DFT-PBE predicts that PtCoNbSi2 in I-4m2, No. 119 has a calculated Eg of 0.00 eV.

GW (G₀W₀@PBEsol) predicts that In3GaP4 in P-43m has a calculated Eg of 1.33 eV. As measured, In0.75Ga0.25P (P63mc) has a band gap of 1.6 eV (nanostructure, 10 K, photoluminescence assigned to band-to-band emission).